Crystal  Space group  Case  Theory  Remark  Result  experiment
SnGeBi4Se8  -  sheet, -1.2% biaxial strain in its plane  HSE  doubtful  ionization potential 5.90 eV  -
Ta4CN2  I4/mmm  -  GGA-PBE  -  density of states within about 0.2 eV of the Fermi level 0.411 states/eV per atom  -
LuInGa2O6  Cm  -  GGA-PBEsol  -  mean electron effective mass 0.25 electron masses  -
KTlCl2  P-3m1  -  RPBE  -  elastic Debye temperature 137.3 K  -
PtMn  P4/mmm  -1% biaxial strain in the (110) plane  GGA-PBEsol  not the ground state  net magnetic moment 2.11 μB per atom  -
SnZnO2  C2/m  -  r²SCAN  -  formation energy -1.17 eV per atom  -
Pb5SnS4Se2  C2/m  -  GGA-PBE  -  formation energy -0.52 eV per atom  -
RbLiClBr  R3m  -  B3LYP  -  calculated smallest direct gap 5.986 eV  -
MgCdSSe  Pmm2  +0.5% uniaxial strain along [010]  CHGNet 0.3.0 (machine-learned potential)  -  volume 26.6 Å³ per atom  -
TmPr4Fe10As10  I4/m  -  GGA-PBE  -  volume 16.6 Å³ per atom  -
ZrTiTe4  -  2D slab, +1.2% biaxial strain in its plane  LDA  -  work function 5.14 eV  -
BaBe3O4  P-62c  -  HSE  -  calculated smallest direct gap 5.873 eV  -
zinc-blende InP  F-43m  -  LDA  -  shear modulus (Hill average) 33.91 GPa; Young's modulus (Hill average) 87.73 GPa; elastic constant C11 100.3 GPa; elastic constant C12 56.11 GPa; elastic constant C44 45.15 GPa  shear modulus 34 GPa, Young's modulus 93.8 GPa (zincblende, isotropic polycrystal average), C11 102.2 GPa (single crystal, 298 K), C12 58 GPa (zincblende), C44 46 GPa
Sr3Ti2SnO9  P4/mmm  -2.4% uniaxial strain along [100]  GGA-PBE  -  volume 12.6 Å³ per atom  -
Hf2WSiO8  I-4m2  -  RPBE  doubtful: it includes the strain energy of another functional's geometry  formation energy -2.41 eV per atom  -
Ba3Al3SiGe2  R32  -  PBE+D3  -  density of states within about 0.2 eV of the Fermi level 0.552 states/eV per atom  -
Cd2STe  P3m1  +3% biaxial strain in the (0001) plane  GGA-PBEsol  -  lattice constant a 4.477 Å; lattice constant c 6.960 Å; density 5.285 g/cm³; mean distance to the nearest neighbour 2.621 Å; shortest distance from Te to its first shell of neighbours 2.779 Å; longest distance from Te to its first shell of neighbours 2.822 Å  -
MoWO5  Amm2  -  PET-OMAD-S (machine-learned potential)  -  shear modulus (Hill average) 76.32 GPa; Young's modulus (Hill average) 205.9 GPa  -
GaBi  R-3m  -  r²SCAN  -  density of states within about 0.2 eV of the Fermi level 0.544 states/eV per atom  -
CsCl-type CsI  Pm-3m  at 4 GPa  GGA-PBE  doubtful: the pseudopotential, basis or grid may have caused an error  mean electron effective mass 0.27 electron masses  CsI (CsCl type, Pm-3m) at ambient pressure: electron mass 0.96 m_e (polaron mass)
Hf2Ta3Nb2C7  I4mm  +2% biaxial strain in the (001) plane, other dimensions held  GGA-PBEsol  -  mean distance to the nearest neighbour 2.224 Å; shortest distance from Hf to its first shell of neighbours 2.262 Å; longest distance from Hf to its first shell of neighbours 2.288 Å  -
BaZnNF  P4/nmm  -  SevenNet-0 (machine-learned potential)  -  shear modulus (Hill average) 18.88 GPa; Young's modulus (Hill average) 51.51 GPa; elastic constant C11 86.39 GPa; elastic constant C12 49.50 GPa; elastic constant C13 42.67 GPa; elastic constant C33 134.2 GPa  -
rhombohedral BiI3  R-3  -  PET-OMat-S+D3(BJ) (machine-learned potential)  -  volume 42.1 Å³ per atom  volume 42.23 Å³/atom (diffraction)
wurtzite MgTe  P63mc  +1.2% biaxial strain in the (0001) plane  PBE0@PBE  -  calculated smallest direct gap 3.815 eV  unstrained MgTe (β, wurtzite, P63mc): band gap 3.49 eV (direct)